| compound | symmetry | system | method | remark | result | experimental value |
|---|---|---|---|---|---|---|
| Pb2SnTiO6 | Pmm2 | - | GLLB-SC | - | computed electronic band gap 3.5 eV | - |
| alpha-MoSi2 | I4/mmm | +1.5% biaxial strain parallel to (110), zero out-of-plane strain | DFT (PBE) | without LO-TO splitting | highest optical phonon frequency at Γ 401 1/cm | unstrained MoSi2 (I4/mmm): highest zone-centre phonon 440 cm⁻¹ (Raman scattering) |
| N8 Nb5 Ta3 | P3m1 | - | PET-OMat-S (machine-learned potential) | - | bulk modulus K 327 GPa | - |
| rock-salt CaS | Fm-3m | at 6 GPa | PBE+D3(BJ) | - | average volume per atom 21 A^3/atom | CaS (Fm-3m) at ambient pressure: volume 23.03 Å³/atom (diffraction) |
| Fe2 P1 Si1 | Pmc2_1 | ferromagnetic (100) planes stacked antiferromagnetically | DFT (PBE) | - | average volume per atom 11 A^3/atom | - |
| Al3 In1 O6 | R3 | - | DFT (PBEsol) | - | frequency of the lowest Γ-point optical mode (negative values denote imaginary frequencies) 175.9 1/cm; mean high-frequency relative permittivity 3.701; zero-frequency electronic refractive index (directional average) 1.924; optical birefringence (extraordinary minus ordinary) -0.029 | - |
| ZrTiN2 | R-3m | at 5 GPa | DFT (PBE) | - | relative volume variation -1.873 % | - |
| Re1 Se4 W1 | P-6m2 | - | DFT (PBE) | doubtful: it includes the strain energy of another functional's geometry | ΔE_f -0.3 eV atom⁻¹ | - |
| antiperovskite Fe3PdN | - | - | HSE03 | - | largest on-site spin moment 3.006 μB | - |
| O4 Sc1 Ta1 | C2/m | - | AM05 | - | average volume per atom 14 A^3/atom | - |
| TaTi3C4 | Pm-3m | - | SevenNet-0 (machine-learned potential) | - | G_H 142.5 GPa; Young's modulus (Voigt–Reuss–Hill average) 363.8 GPa; elastic stiffness constant C11 542.5 GPa; elastic stiffness constant C12 135.6 GPa; elastic stiffness constant C44 111.9 GPa; ν_VRH 0.276 | - |
| Hf3Zr4Ge | Pmm2 | - | DFT (PBE) | - | average volume per atom 22 A^3/atom | - |
| As2 Hf1 S6 Tl2 | P-3 | - | GW (G0W0 from PBE) | - | computed smallest valence-to-conduction band gap at the same k-point 2.712 eV | - |
| Cd1 O6 Sn2 Zn1 | R3 | shear strain of +2.4% between the [0001] and [11-20] directions | MACE-MPA-0 (machine-learned potential) | - | energy relative to the unstrained structure 0.412 meV atom⁻¹; shear stress component 0.440 GPa | - |
| C1 Pb1 Si1 Sn1 | P3m1 | - | PET-OMat-S (machine-learned potential) | - | frequency of the lowest Γ-point optical mode (negative values denote imaginary frequencies) 20.10 1/cm | - |
| Al4 S2 Se1 Te1 | P3m1 | - | PBE+D3(BJ) | - | elastic stiffness constant C13 9.97 GPa; elastic stiffness constant C33 37.03 GPa; elastic stiffness constant C44 8.98 GPa | - |